Calculated properties

r²SCAN predicts that magnesium hexafluorotitanate (MgTiF6) (Fm-3m, no. 225) has an atomic volume of 14 A^3/atom.
PBEsol gives SnS2 (Fd-3m) an atomic volume of 23 A^3/atom.
r²SCAN gives Sr2CdO2ClBr (I4mm, no. 107) an atomic volume of 21 A^3/atom.
HISS predicts that TiTaMg2 (P4/mmm, no. 123) has an atomic volume of 19 A^3/atom.
HSE06 gives YSc3In2N6 (P3m1) an atomic volume of 12 A^3/atom.
rigid-ion Morse (force field) gives MgZn4O5 (I4/mmm) an atomic volume of 9 A^3/atom.
HSE06 predicts that Na4SrP2 (R-3m, no. 166) has an atomic volume of 24 A^3/atom.
PBEsol predicts that HgZn5Se6 (C222, no. 21) has an atomic volume of 23 A^3/atom.
LDA predicts that MgY3N (Pmmm, no. 47) has an atomic volume of 22 A^3/atom.
HSE06 predicts that Ti2TaGe2Si4 (C222, no. 21) has an atomic volume of 15 A^3/atom.
HISS gives ordered ScCuSTe0.5Se0.5 (Cm, no. 8) an atomic volume of 21 A^3/atom.
PBEsol predicts that ordered Hg0.5Zn0.5Se0.75Te0.25 (Pm, no. 6) (remark: doubtful: two programs disagree under PBEsol) has an atomic volume of 27 A^3/atom.
BEEF-vdW predicts that lead titanate (PbTiO3) (Imma, no. 74) has an atomic volume of 13 A^3/atom. Experimentally, PbTiO3 (P4mm) has a volume of 12.63 Å³/atom (diffraction).
LDA predicts that Y4Te3 (R-3m, no. 166) has an atomic volume of 29 A^3/atom.
r²SCAN predicts that ordered Cd0.75Zn0.25Se (I-42m, no. 121) has an atomic volume of 27 A^3/atom.
HSE06+D3(BJ) predicts that YTiBr2Cl4 (P1, no. 1) has an atomic volume of 28 A^3/atom.
GFN1-xTB (tight binding) predicts that rhombohedral graphite (carbon) (R-3m, no. 166) has an atomic volume of 9 A^3/atom. When C (R-3m) is measured, the volume is 8.74 Å³/atom (diffraction).
r²SCAN+SOC predicts that CaPd3B (P4mm, no. 99) has an atomic volume of 16 A^3/atom.
LDA predicts that ordered Si0.5Ge0.5O2 (I4_1/a, no. 88) (remark: doubtful: it relaxed to a cell whose proportions differ from the given one's by over 8%) has an atomic volume of 10 A^3/atom.
r²SCAN gives Cu3S2 (R32, no. 155) an atomic volume of 15 A^3/atom.
LDA predicts that Mo3Co (Pm-3n, no. 223) (remark: doubtful) has an atomic volume of 14 A^3/atom.
MACE-MPA-0 (machine-learned potential) gives zinc telluride (ZnTe) (I4/m, no. 87) an atomic volume of 36 A^3/atom. As measured, ZnTe (F-43m) has a volume of 28.22 Å³/atom (diffraction).
r²SCAN gives TaZnSi2 (P4/mmm, no. 123) an atomic volume of 15 A^3/atom.
PET-MAD-S 1.6 (machine-learned potential) gives MoP2 (Cmc21) an atomic volume of 15 A^3/atom.
SevenNet-l3i5 (machine-learned potential) gives LiHgBiF6 (P3, no. 143) an atomic volume of 13 A^3/atom.
HSE06 predicts that Na5PS (P4/mmm) has an atomic volume of 22 A^3/atom.
r²SCAN predicts that Ni3PdIn8 (Pm-3m, no. 221) has an atomic volume of 20 A^3/atom.
HSE06 gives Ti4GaC2P (P-6m2, no. 187) an atomic volume of 13 A^3/atom.
HSE06 gives PtAu3 (P4/mmm, no. 123) an atomic volume of 17 A^3/atom.
r²SCAN+rVV10 predicts that Pd3FeAg2 (P4/mmm, no. 123) has an atomic volume of 15 A^3/atom.
r²SCAN gives ZnAl2Te4 (P-42m) an atomic volume of 31 A^3/atom.
HSE06 gives ordered Ca3Mg0.5Cd1.5Al (I4mm, no. 107) an atomic volume of 28 A^3/atom.